Computed values

Compound	Symmetry	System	Functional	Remark	Result	observed
GaGeInO4	R3m	-	LDA	-	atomic volume 13 Å^3/atom	-
hexagonal Fe2O9Se3	P63/m, No. 176	-	HSEsol	not the ground state	computed Eg 2.9 eV	-
rhombohedral Co3Ir	R-3m, No. 166	-	LAK	-	computed Eg 0.0 eV	-
chromium oxybromide (CrOBr)	-	sheet, +3% in-plane biaxial strain	r2SCAN	doubtful	CBM depth below vacuum 4.8 eV	-
KLaHf2O6	I-42m	-	r2SCAN	-	theoretical density 7.756 g/cm3; unit-cell edge length a 5.703 Å	-
trigonal S3SeZn4	P3m1, No. 156	-	PBE	-	computed smallest direct gap 1.831 eV	-
rhombohedral AlAsGaSb	R3m, No. 160	-	PBE	-	elastic Debye temperature θD 300.9 K	-
trigonal HfMoN4Ti2	P3m1, No. 156	under 3 GPa pressure	SCAN	-	density of electronic states g(E) within roughly 0.2 eV on either side of the Fermi level 0.537 states/eV per atom	-
tetragonal NbSi4Y	I4/mmm, No. 139	-	MACE-MPA-0 (machine-learned potential)	-	Voigt–Reuss–Hill shear modulus 60.13 GPa; VRH Young's modulus 147.5 GPa; single-crystal elastic constant C11 157.0 GPa; single-crystal elastic constant C12 37.30 GPa; single-crystal elastic constant C13 68.39 GPa; single-crystal elastic constant C33 150.3 GPa	-
monoclinic SSe6TeW4	Cm, No. 8	biaxially strained by -0.75% in the (100) plane	r2SCAN+D3(BJ)	-	largest W–ligand distance in the first coordination shell 2.702 Å; strain component in the direction normal to (100) 0.330 %	-
Fe4AsP	P4mm	-	SevenNet-0 (machine-learned potential)	-	atomic volume 12 Å^3/atom	-
ReO3-type tungsten trioxide	-	biaxially strained by -1.6% in the (111) plane	PBEsol	-	atomic volume 14 Å^3/atom	unstrained WO3 (P21/c): volume 13.22 Å³/atom (diffraction)
tetragonal MgO5Zn4	I-4m2, No. 119	-	PBEsol	-	electron band mass 0.18 m_0	-
rhombohedral Co3SSeSi2	R3m, No. 160	-	PET-OMat-S (machine-learned potential)	-	compression modulus 137 GPa	-
tetragonal GaInN4Sc2	I4/mmm, No. 139	biaxially strained by +1.5% in the (001) plane	PBE	-	strain component in the direction normal to (001) -1.216 %	-
trigonal MgO4Zn3	P3m1, No. 156	uniaxial strain ε = +1.6% along [1-100]	PET-OMAD-S+D3(BJ) (machine-learned potential)	-	atomic volume 12 Å^3/atom	-
cubic O6Sr2TiZr	Fm-3m, No. 225	-	PBEsol	-	computed Eg 2.4 eV	-
Mn6InSb	P-6m2	no spin	PBE	-	density of electronic states g(E) within roughly 0.2 eV on either side of the Fermi level 2.534 states/eV per atom; energy referenced to the solution from a ferromagnetic initial guess 263.9 meV per Mn atom	-
WSSe	P3m1	-1.5% uniaxial strain along [11-20]	PBE+D3(BJ)	-	atomic volume 18 Å^3/atom	-
Hf5TiC2N4	P-3m1	-	r2SCAN	-	density of electronic states g(E) within roughly 0.4 eV on either side of the Fermi level 0.256 states/eV per atom	-
trigonal CoFePt	P3m1, No. 156	-	EAM (force field)	-	Voigt–Reuss–Hill shear modulus 48.36 GPa; VRH Young's modulus 132.9 GPa; single-crystal elastic constant C11 282.4 GPa; single-crystal elastic constant C12 152.1 GPa; single-crystal elastic constant C13 114.2 GPa; single-crystal elastic constant C33 269.1 GPa	-
As2S3	C2/m	-	HSE06	-	computed smallest direct gap 1.578 eV	As2S3 (phase not stated): smallest direct gap 2.9 eV (single crystal, optical absorption and reflectivity)
NASICON-type O12P3RbSn2	-	uniaxial strain ε = +0.8% along [0001]	r2SCAN	-	energy relative to the unstrained structure 0.305 meV per atom; uniaxial stress (tension positive) 1.071 GPa	-
LaTaN2F2	Cmc21	+1.12% shear strain between [001] and [010]	PBE	-	energy relative to the unstrained structure 0.238 meV per atom; τ 0.447 GPa	-
AlCu2InO4	P-3m1	-1.6% biaxial strain in the (0001) plane	HSE06	-	computed Eg 2.1 eV	-
TaN	I41md	-	PBEsol	-	single-crystal elastic constant C33 707.7 GPa; single-crystal elastic constant C44 249.8 GPa; Poisson's ratio from the Hill-averaged bulk and shear moduli 0.202; longitudinal sound velocity vl (polycrystalline) 6.901 km s⁻¹; polycrystalline transverse sound velocity 4.218 km s⁻¹; elastic Debye temperature θD 630.1 K	-
wurtzite MgSe	P63mc	-	MACE-MPA-0 (machine-learned potential)	-	compression modulus 48 GPa	MgSe (Fm-3m): bulk modulus 62.8 GPa (powder, energy-dispersive X-ray diffraction under pressure)
cubic NbTa	Pm-3m, No. 221	-	PBE	-	density of electronic states g(E) within roughly 0.2 eV on either side of the Fermi level 1.470 states/eV per atom; average Fermi velocity 5.470 10⁵ m/s; Voigt–Reuss–Hill shear modulus 50.44 GPa; VRH Young's modulus 138.6 GPa; single-crystal elastic constant C11 256.3 GPa; single-crystal elastic constant C12 146.0 GPa	-
Ge3Si	P-4m2	-1.5% uniaxial strain along [100]	PET-OMat-S (machine-learned potential)	-	atomic volume 23 Å^3/atom	-
fcc copper	-	-	PBEsol	doubtful	longitudinal sound velocity vl (polycrystalline) 5.275 km s⁻¹; polycrystalline transverse sound velocity 2.566 km s⁻¹; elastic Debye temperature θD 383.0 K	longitudinal speed of sound 5.01 km/s (298 K), transverse speed of sound 2325 m/s (293 K), Debye temperature 315 K (3-layer polytype, calorimetric, fitted where Cm = half of 3R)
Au5CuSn6	P-3m1	-	vdW-DF	-	atomic volume 25 Å^3/atom	-
Nb5As6	P63/mcm	-	PET-OMat-S (machine-learned potential)	without LO-TO splitting	ω_max(Γ) 258 cm-1	-